DFT results

Formula, Symmetry, Case, Functional, Remark, Result, experiment
Ca2YZn3, -, "(110) film, about 8 Å thick, with Sr for the outermost Ca", HSE, -, electron work function 3.13 eV, -
CuCo₂Ge₂, "P2/c, #13", "substitutional indium on the germanium site (In_Ge) (9-fold site), substitution level 1/12", r²SCAN, -, substitution energy 0.56 eV, -
NbMoSe₄, -, "neutral molybdenum vacancy defect (v_Mo) in a sheet, 36-atom cell, chemical potentials of the pure elements", rMS-RPBEl, doubtful: it includes the strain energy of another functional's geometry, formation energy E_f 4.52 eV, -
Ru₃PtAl₄(112̄0) slab, "R3̄m, #166", 6.3 Å thick film, HSE, -, electron work function 4.75 eV, -
RuNi₂Ga₃(110) slab, "P4/mmm, #123", 8.5 Å thick film, HISS+SOC, -, computed Eg 0.00 eV, -
ordered Mg₀.₂₅Cd₀.₅Hg₀.₂₅Te(112̄0) slab, "P3m1, #156", 4.6 Å thick film, HSE, -, mean nearest-neighbour distance 2.743 Å; film thickness (nucleus to nucleus) 2.792 Å; minimum interatomic distance 2.725 Å, -
W3MoC4, P-6m2, "neutral Mo vacancy, 32-atom cell, from the pure elements", GGA-PBEsol, -, formation energy E_f 6.38 eV, -
In3Ga2PSb4, Imm2, -, GGA-PBEsol, -, "density of states N(E) averaged over approximately EF ± 0.2 eV 0.041 states/eV per atom; isotropic shear modulus μ (Hill approximation) 25.06 GPa; Young's modulus (Voigt–Reuss–Hill average) 64.35 GPa; Poisson's ratio from the Hill-averaged bulk and shear moduli 0.284; Vickers hardness (empirical model) 3.784 GPa; speed of sound (longitudinal, polycrystalline) 3.882 km s⁻¹", -
TiRh₄Al₃, "P4/mmm, #123", "neutral titanium-on-aluminum antisite defect (Ti_Al) (site 2 of 3), 32-site supercell", HSE, -, density of states N(E) averaged over approximately EF ± 0.4 eV 0.404 states/eV per atom, -
KH₂N, "P2₁2₁2, #18", -, r²SCAN, -, V/N 12.7 Å³ per atom, KH2N (P21/m): volume 13.86 Å³/atom (diffraction)
Li₂BaCd₂Ge₂, "R3̄m, #166", "substitutional gallium on the germanium site (Ga_Ge), substitution level 1/8", GGA-PBEsol, -, substitution energy 0.50 eV, -
YAgAl, "P6̄m2, #187", -, r²SCAN+D3(BJ)-ATM, -, density of states N(E) averaged over approximately EF ± 0.2 eV 0.427 states/eV per atom, -
Hf₂IrPd, -, "(001) surface slab, ~9 Å thick, indexed on the ordered crystal's axes, outermost Ir replaced by Ni", GGA-PBEsol, -, mean nearest-neighbour distance 2.631 Å; out-of-plane distance between the outermost atoms 6.583 Å; shortest interatomic distance between a substituted site and the remainder of the film 2.602 Å, -
VNiGa, "I4mm, #107", "neutral nickel vacancy defect (Va_Ni), 27-site supercell", r²SCAN+rVV10, -, density of states N(E) averaged over approximately EF ± 0.4 eV 0.706 states/eV per atom, -
La2Zn3Al6, P-62m, -, mBEEF, doubtful: it includes the strain energy of another functional's geometry, formation energy from the elements -0.40 eV atom⁻¹, -
HfFeRhAl, -, "(110) film, about 9 Å thick, with Ga for the outermost Al", HSE, -, density of states N(E) averaged over approximately EF ± 0.2 eV 0.283 states/eV per atom; spin polarisation near the Fermi level 38.32 %; maximum site-projected spin moment 2.592 Bohr magnetons, -
ordered InP₀.₆Sb₀.₄, "C2, #5", -, HISS+SOC, -, CBM effective mass 0.06 m0, -
Pb₆S₂Se₃Te, "P1̄, #2", "neutral lead vacancy defect (v_Pb) (next to 2 S, 3 Se and 1 Te), 36-site supercell", r²SCAN, -, mean radial displacement of the defect's first coordination shell (positive outward) 0.084 Å; largest displacement magnitude among host-lattice atoms 0.282 Å, -
YPSe4, P-1, "sheet, 2 layers", r²SCAN+D3(BJ)-ATM, -, VBM depth below vacuum 6.17 eV, -
Ti₅In₂Bi(100) slab, "I4/mmm, #139", 6.3 Å thick film, r²SCAN, -, electron work function 4.12 eV, -
Re2SSeTe2, P-1, "sheet, 3 layers", r²SCAN, -, harmonic average of the effective mass of holes over crystal directions 1.591 m0, -
Ca₂Pd₆Sb(100) slab, "C2/m, #12", 19.0 Å thick film, HSE, doubtful: it includes the strain energy of another functional's geometry, specific surface energy 1.05 J/m², -
Mg₄RhNi(100) slab, "I422, #97", 9.3 Å thick film, r²SCAN, -, specific surface energy 1.47 J/m², -
HgIn₂PbCl₄, "C2/m, #12", -, GAM, -, computed direct band gap 2.210 eV, -
CoNi₃(100) slab, "Imm2, #44", 3.7 Å thick film, LDA, -, maximum site-projected spin moment 1.944 Bohr magnetons, -
Cr₅Al, "P4/mmm, #123", -, GGA-PBEsol, doubtful, bulk elastic modulus 186 GPa, -
Hf3Pt2PdZnIn2, Amm2, -, GGA-PBEsol, -, formation energy from the elements -0.75 eV atom⁻¹, -
anti-ThCr2Si2-type La₂BiO₂, -, -, GGA-PBEsol, -, density of states N(E) averaged over approximately EF ± 0.4 eV 0.161 states/eV per atom, -
BGe₅N₈, "P1, #1", far configuration, PBEsol+D3, "doubtful: the moment doesn't fit the electron count, so bands are partly filled on this k-mesh", total spin moment ms of the cell 1.5 Bohr magnetons; maximum site-projected spin moment 0.463 Bohr magnetons, -
NbPd, P4/mmm, "(110) surface, 9.8 Å film", LDA, doubtful: it includes the strain energy of another functional's geometry, specific surface energy 2.83 J/m², -
SrRh₃Zn₂, "P6/mmm, #191", -, HSE, -, "elastic stiffness coefficient c33 230.9 GPa; elastic stiffness coefficient c44 58.31 GPa; Poisson's ratio from the Hill-averaged bulk and shear moduli 0.309; speed of sound (longitudinal, polycrystalline) 4.788 km s⁻¹; shear sound speed (polycrystalline) 2.519 km s⁻¹; elastic-constant Debye temperature TD 322.9 K", -
SiGe3C4, Cm, -, HSEsol, doubtful: it includes the strain energy of another functional's geometry, mixing enthalpy with respect to P63mc SiC and P63mc GeC 8.476 meV atom⁻¹, -